Simulation summary

Task: estimate the r²SCAN result for the (010) surface of ordered Ge₀.₅SiSn₀.₅C in Cm, monoclinic (5.1 Å film).
Answer: average nearest-neighbor distance 1.977 Å, height difference between the highest and lowest nuclei in the film 4.562 Å and closest atom–atom distance 1.771 Å

Q: What does PW91 give for the (110) surface of zinc-blende GaP (7.7 Å film)?
A: The ionisation energy is 5.45 eV.
In experiments on it, the ionisation energy is 6.01 eV ((110) face).

Task: estimate the PBE0@PBE result for the (100) surface of ordered Mg₀.₅Zn₀.₅O in Pmn2₁, orthorhombic (9.9 Å film).
Answer: calculated bandgap energy 4.55 eV
As measured, Mg0.5Zn0.5O (alloy, P63mc) has a band gap of 4.5 eV (film).

Task: estimate the PBE result for L10 MnGa in P4/mmm.
Answer: total magnetic moment per atom 1.24 μ_B/atom